DFT results

We ran PET-OMAD-S (machine-learned potential) on Rh5Nb [Cmmm, orthorhombic] and found that its shear modulus (Hill average) is 150.7 GPa, its Young's modulus (Hill average) is 380.6 GPa, its Poisson's ratio (Hill average) is 0.263, its longitudinal speed of sound in a polycrystal is 6.245 km/s, its transverse speed of sound in a polycrystal is 3.542 km/s and its elastic Debye temperature is 486.5 K. We ran GGA-PBEsol on 2H-silver aluminum oxide and found that its mean lattice thermal conductivity at 300 K is 42.13 W/(m K), its lattice thermal conductivity across the c axis at 300 K is 46.22 W/(m K), its lattice thermal conductivity along the c axis at 300 K is 33.94 W/(m K) and its mean lattice thermal conductivity at 300 K with a single isotope of each element is 42.66 W/(m K). When BiMg3ClI2 [Pm, monoclinic] is calculated with r²SCAN, the lowest optical phonon at the zone centre (negative if imaginary) is 28.92 cm⁻¹. When NiPtLa [Imma, orthorhombic] is calculated with MGGAC, the density of states within about 0.2 eV of the Fermi level is 0.518 states/eV per atom. We ran PET-OMAD-S (machine-learned potential) on Ag2SrBaAs2 [P-3m1, trigonal] (remark: without LO-TO splitting) and found that its top optical phonon is 176 cm⁻¹. When Ga2In4P3As3 [P3m1, trigonal] (pressurized to 2 GPa) is calculated with HSE06, the calculated smallest direct gap is 0.909 eV. When ZrGeO4 [I-4m2] is calculated with GGA-PBEsol, the lowest optical phonon at the zone centre (negative if imaginary) is 153.0 cm⁻¹, the mean electronic relative permittivity is 4.447, the mean lattice thermal conductivity at 300 K is 10.01 W/(m K), the lattice thermal conductivity across the c axis at 300 K is 10.89 W/(m K), the mean lattice thermal conductivity at 300 K with a single isotope of each element is 10.09 W/(m K) and the long-wavelength refractive index (mean over directions) is 2.109. When FeAl [Imma] (at 4 GPa) is calculated with HSE06, the calculated band gap is 0.00 eV. Experiment gives FeAl (Pm-3m) at ambient pressure a band gap of 0 eV (metallic, no gap). We ran PET-OMAD-S (machine-learned potential) on CdHg2ZnS4 [P3m1] and found that its elastic constant C44 is 15.64 GPa, its Poisson's ratio (Hill average) is 0.367, its longitudinal speed of sound in a polycrystal is 3.697 km/s, its transverse speed of sound in a polycrystal is 1.693 km/s and its elastic Debye temperature is 198.1 K. We ran rVV10 on Ti3TeS5 [Cm, monoclinic] and found that its mean distance from Te to its 3 nearest neighbours is 2.847 Å and its mean distance from S to its 3 nearest neighbours is 2.459 Å. When CuGa3P2Te2 [P-4m2] is calculated with PET-MAD-S 1.6 (machine-learned potential), the elastic constant C44 is 47.74 GPa, the Poisson's ratio (Hill average) is 0.258, the longitudinal speed of sound in a polycrystal is 4.643 km/s, the transverse speed of sound in a polycrystal is 2.652 km/s and the elastic Debye temperature is 305.9 K. When Al5As4Sb [I-4, tetragonal] (+1.6% strain along the [001] axis, no transverse cell relaxation) is calculated with r²SCAN, the calculated smallest direct gap is 2.035 eV. When GeCu2O4 [Fddd, orthorhombic] (+2% equibiaxial strain in (110), other strain components zero) is calculated with r²SCAN, the net moment is 0.00 μB per atom. When Be2HgS2Se [R3m, rhombohedral] is calculated with PET-OMAD-S (machine-learned potential) (remark: without LO-TO splitting), the top optical phonon is 584 cm⁻¹. We ran GGA-PBEsol on RbRhS2 [R-3m] (remark: doubtful) and found that its static permittivity is 12.6. We ran LDA on AlY2Si2 [Immm, orthorhombic] and found that its volume is 19.3 Å³ per atom. Measurements on it find a volume of 20.17 Å³/atom (diffraction).